First-principles data

| crystal | space group | case | measured | functional | remark | volume [Å³ per atom] |
|---|---|---|---|---|---|---|
| SnSi₂O₆ | C222, no. 21 | at 10 GPa | - | SevenNet-l3i5 (machine-learned potential) | doubtful: it relaxed to a cell whose proportions differ from the given one's by over 8% | 13.0 |
| AlIn₅N₆ | Cm, no. 8 | - | - | SevenNet-l3i5 (machine-learned potential) | - | 15.1 |
| CuMnO₂ | P-1, no. 2 | at 4.5 GPa | CuMnO2 (C2/m) at ambient pressure: volume 11.38 Å³/atom (diffraction) | r²SCAN | - | 11.1 |
| TaHfC₂ | P4/mmm, no. 123 | - | - | MACE-MPA-0 (machine-learned potential) | - | 11.8 |
| Ge₂STe | Pm, no. 6 | -1.6% biaxial strain in the (001) plane | - | PET-OMat-S (machine-learned potential) | - | 25.8 |
| PtNi7Ge7Si | Cm | - | - | MACE-MPA-0 (machine-learned potential) | - | 13.9 |
| Ge₃Si₃N₈ | R-3m, no. 166 | +0.5% biaxial strain in the (0001) plane | - | GGA-PBE | - | 9.4 |
| Mn₂Ag₄GaSi | R-3m, no. 166 | - | - | GGA-PBE | - | 16.4 |
| orthorhombic PdS₂ | Pbca, no. 61 | - | volume 18.99 Å³/atom (diffraction) | rVV10 | - | 19.8 |
| calcite-type AlBO₃ | - | - | volume 7.91 Å³/atom (diffraction) | GGA-PBE | - | 8.2 |
| Na₆SnWO₈ | P2, no. 3 | +2.4% biaxial strain in the (001) plane | - | PET-MAD-S 1.6 (machine-learned potential) | - | 12.6 |
| La2YCr2Pb7 | Cmmm | - | - | GGA-PBE | - | 28.8 |